Simulation summary

W2Mo2S5Se3 (Cm) by PBE+D3(BJ) → mean atomic volume 18.3 Å³ per atom
BiLiS$_{2}$ (R$\bar{3}$m) by optB88-vdW → mean atomic volume 22.0 Å³ per atom
C49 TiSi$_{2}$, (001) surface plane, t$_{film}$ = 3.6 Å by PBE → near-Fermi-level density of states (DOS, window half-width ≈ 0.2 eV) 0.751 states/eV per atom
Hf$_{2}$CO (R$\bar{3}$m), (10$\bar{1}$0) surface plane, t$_{film}$ = 4.7 Å by PBEsol → near-Fermi-level density of states (DOS, window half-width ≈ 0.2 eV) 0.463 states/eV per atom
3C-SiC, (110) surface plane, H-capped slab of thickness 12.3 Å by PBEsol → EA 3.38 eV
InGaS2 (P63mc), sheet, 1 layer by PBE+D3(BJ) (remark: doubtful) → EA 4.22 eV
GaY$_{3}$Sc$_{6}$N$_{10}$ (Amm2) by vdW-DF-C09 (remark: doubtful: the gap is so narrow that the bands may be crossed or inverted) → calculated energy gap 0.07 eV
Hf$_{4}$Se$_{4}$Te$_{3}$S (P3m1), freestanding sheet, 1-layer-thick film by PBE+D3(BJ) → E$_{form}$ -1.07 eV/atom
W$_{2}$Nb$_{2}$S$_{3}$Se$_{5}$ (P3m1), neutral antisite selenium on the sulfur sublattice (site 3 of 3), pure-element reservoirs, 36-atom supercell by rev-vdW-DF2 (remark: doubtful: it includes the strain energy of another functional's geometry) → formation enthalpy 0.66 eV
SnSrN$_{2}$ (P4/nmm), substitutional bismuth on the tin site, on 1 of 8 sublattice sites by PBEsol (remark: doubtful: it includes the strain energy of another functional's geometry) → ΔE$_{sub}$ 2.22 eV
Ag (R$\bar{3}$m), (0001) surface plane, t$_{film}$ = 21.0 Å by PBE (remark: doubtful: it includes the strain energy of another functional's geometry) → E$_{surf}$ 0.72 J m-2 [expt.: Ag (Fm-3m): mean surface energy = 1.1 J/m² (at the melting point)]
AlZr$_{2}$N MAX phase by PET-OMAD-S (machine-learned potential) → mean atomic volume 16.1 Å³ per atom
rutile SnO$_{2}$, (001) surface plane, t$_{film}$ = 6.4 Å by PBEsol → EA 6.11 eV [expt.: SnO2 (P42/mnm): electron affinity = 4.8 eV]
ZnAs (Pbca), (001) surface, 11.5 Å film by HSE06@PBE → VBM depth below vacuum 5.14 eV
Co$_{8}$FeSe$_{4}$S$_{4}$ (I4/mmm) by PBEsol → E$_{form}$ -0.44 eV/atom
Au$_{2}$SrSe$_{4}$ (I4$_{1}$/a), neutral antisite selenium on the gold sublattice, pure-element reservoirs, 28-atom supercell by PET-OMat-S (machine-learned potential) → formation enthalpy 0.85 eV
Nb$_{3}$TaN$_{4}$ (P$\bar{6}$m2), substitutional tin on the niobium site (site 2 of 2), on 1 of 12 sublattice sites by PBE → length of lattice vector a 2.967 Å, unit cell dimension c 11.64 Å, avg. dopant–NN distance (6 neighbors) 2.384 Å, relative change in volume per atom 1.457 %
α-SnS (Pnma), (010) surface, 4.0 Å film by PBEsol (remark: doubtful: it includes the strain energy of another functional's geometry) → E$_{surf}$ 0.36 J m-2
InAgCs$_{2}$BrCl$_{5}$ (I4mm) by MACE-MPA-0 (machine-learned potential) → polycrystalline transverse sound velocity 1.457 km s⁻¹, Debye temperature from elastic wave velocities 154.0 K
AlBSb2 (R3m), neutral Al vacancy, 28-atom cell, from the pure elements by r2SCAN → formation enthalpy 1.04 eV
TiZrSi$_{2}$O$_{8}$ (P1) by PW91 (remark: doubtful: it includes the strain energy of another functional's geometry) → ΔE$_{mix}$ vs. C2 TiSiO$_{4}$ and C2 ZrSiO$_{4}$ 2.159 meV per atom
NbHfC$_{2}$, slab cut parallel to the (11$\bar{2}$0) plane, ~8 Å thick ({110} of the parent cubic lattice) by PBE → near-Fermi-level density of states (DOS, window half-width ≈ 0.2 eV) 0.285 states/eV per atom
GeS (R3m), (11$\bar{2}$0) surface plane, t$_{film}$ = 5.6 Å by HSE06@PBE → VBM depth below vacuum 4.94 eV [expt.: GeS (orthorhombic layered, Pnma): ionisation energy = 5.74 eV (XPS)]
NiCs$_{2}$O$_{2}$ (I4/mmm) by PBEsol → maximum local spin moment 1.181 Bohr magnetons